First-principles data

With r2SCAN+D3(BJ)-ATM, we obtain for MgO (space group P42/mnm) (remark: without LO-TO splitting) a highest optical phonon frequency at Γ of 630 1/cm. When MgO (rocksalt, Fm-3m) is measured, the highest zone-centre phonon is 401 cm⁻¹ (powder, IR absorption).

Calculations on InTl2LuCl6 (space group R3, #146) with PBEsol yield a lowest zone-center optical phonon frequency (negative if imaginary) of 32.08 1/cm, an ε∞ (isotropic average) of 3.730, a polarization-averaged long-wavelength refractive index of 1.931 and an optical birefringence (extraordinary minus ordinary) of -0.041.

With WC, we obtain for beta-cristobalite-type germanium dioxide (space group I-42d, #122) ((001) in-plane biaxial strain of +1%) a computed electronic band gap of 3.7 eV. Experimentally, unstrained GeO2 (rutile, P42/mnm) has a band gap of 4.68 eV (10 K, optical absorption).

With r²SCAN, we obtain for CdSiF6 (space group R-3, #148) a lowest zone-center optical phonon frequency (negative if imaginary) of 122.7 1/cm, an ε∞ (isotropic average) of 2.113, a polarization-averaged long-wavelength refractive index of 1.454 and an optical birefringence (extraordinary minus ordinary) of 0.008.

With PBEsol, we obtain for AgCuHgPbTe4 (space group I-4) (on the lattice of AgCuHgGeTe4) a lowest zone-center optical phonon frequency (negative if imaginary) of 11.13 1/cm.

Calculations on LiCs2SbCl6 (space group Fm-3m, #225) with PBEsol yield a computed lowest direct bandgap of 3.261 eV.

With PBEsol, we obtain for WBaS4 (space group I41/a, #88) an ε∞ (isotropic average) of 6.131, a polarization-averaged long-wavelength refractive index of 2.476 and a lowest zone-center optical phonon frequency (negative if imaginary) of -26.31 1/cm.

With PBEsol, we obtain for NaKInGaF6 (space group F-43m) a volume of 14 Å³/atom.

With HSE06, we obtain for CaC2 (space group C2/c) (on the lattice of SrC2) an avg. NN distance rNN of 1.715 angstrom and an avg. NN distance at the Ca site (10 neighbors) of 2.976 angstrom.

Calculations on NbZrSiC (space group P-6m2, #187) (using the ZrNbAlC cell parameters) with HISS yield a computed electronic band gap of 0.0 eV.

Calculations on AlZnNi3Y (space group P2/m, #10) with BLYP yield a volume of 15 Å³/atom.

With MACE-MPA-0 (machine-learned potential), we obtain for WSnS2Se2 (space group R3m) (remark: doubtful: it includes the strain energy of another functional's geometry) an enthalpy of formation of -0.3 eV atom⁻¹.

With r2SCAN+rVV10, we obtain for CdNiSnSe4 (space group I-4) (remark: not the ground state) a volume of 26 Å³/atom.

Calculations on HAlS2 (space group R3m, #160) with SCAN+rVV10 yield a volume of 17 Å³/atom.

Calculations on CaAu5Zn (space group I-4m2) (on the lattice of SrAu5Zn) with HSE12s+SOC (remark: doubtful) yield a density of states within about 0.2 eV of the Fermi energy of 0.324 states/eV per atom.

With GW (G0W0@HSE06), we obtain for LaPbSbO6 (space group P312) a computed electronic band gap of 4.3 eV.

Calculations on Hg2SSe (space group P3m1) with LDA (remark: doubtful: it includes the strain energy of another functional's geometry) yield an enthalpy of formation of -0.2 eV atom⁻¹.

With DD-RSH-CAM, we obtain for KGe2H3O5 (space group P1, #1) a computed electronic band gap of 5.6 eV.

Calculations on La2SeF2Cl2 (space group R-3m, #166) (uniaxial strain ∥ [1-100]: +1.2%) with LDA yield a strain energy Es of 1.042 meV per atom and an axial stress under uniaxial loading (tensile positive) of 1.286 GPa.

Calculations on Zn2CaGeSi (space group I-4m2, #119) with HSE06 yield a density of states within about 0.2 eV of the Fermi energy of 0.105 states/eV per atom.

Calculations on Cd4S3Se (space group I4/mmm, #139) (uniaxial strain ∥ [100]: -2%) with PBEsol yield a lowest zone-center optical phonon frequency (negative if imaginary) of 45.67 1/cm.

With HSE06, we obtain for ZnCs2H4 (space group I4/mmm, #139) a computed electronic band gap of 2.5 eV.

With MS2, we obtain for Zr3Ca2SrN6 (space group C2/m, #12) (remark: doubtful: it includes the strain energy of another functional's geometry) an E_mix (ref. CaZrN2 and SrZrN2, both R-3m) of 14.96 meV per atom.

With MACE-MPA-0 (machine-learned potential), we obtain for Sn2SrTe3 (space group P-3m1, #164) a volume of 35 Å³/atom.

With TM, we obtain for Pt3Ta (space group Pm-3m, #221) a density of states within about 0.2 eV of the Fermi energy of 1.263 states/eV per atom and an avg. Fermi velocity vF of 2.540 10⁵ m/s.

Calculations on LaInTe2 (space group R3m) with mBEEF yield an enthalpy of formation of -1.1 eV atom⁻¹.

Calculations on Mo3TiV2C6 (space group P3m1) with PBEsol yield an enthalpy of formation of -0.3 eV atom⁻¹.

With HSE06, we obtain for Au2Mg2Sr2Si3Ge (space group C2, #5) a computed electronic band gap of 0.0 eV.

Calculations on Ga6AgLa (space group P4/mmm, #123) with r²SCAN yield a phonon-limited in-plane resistivity ρab at 300 K of 18.62 micro-ohm cm, a phonon-induced electrical resistivity in the c direction at 300 K of 33.55 micro-ohm cm, an electron-phonon coupling strength λ of 0.367 and an electron MFP at 300 K of 11.35 nm.

With optB88-vdW, we obtain for ZnMgO2 (space group P4/mmm, #123) a computed electronic band gap of 1.7 eV. Measurements on Mg0.5Zn0.5O (alloy) find a band gap of 4.5 eV (film).

Calculations on Zr5HfC (space group Cm, #8) with PET-MAD-S 1.6 (machine-learned potential) yield an enthalpy of formation of -0.3 eV atom⁻¹.

Calculations on Rh2Re (space group Cmcm, #63) ((010) in-plane biaxial strain of -1%) with r²SCAN yield a density of states within about 0.2 eV of the Fermi energy of 0.589 states/eV per atom, a strain energy Es of 5.953 meV per atom and an avg. in-plane stress (+ = tension) of -7.056 GPa.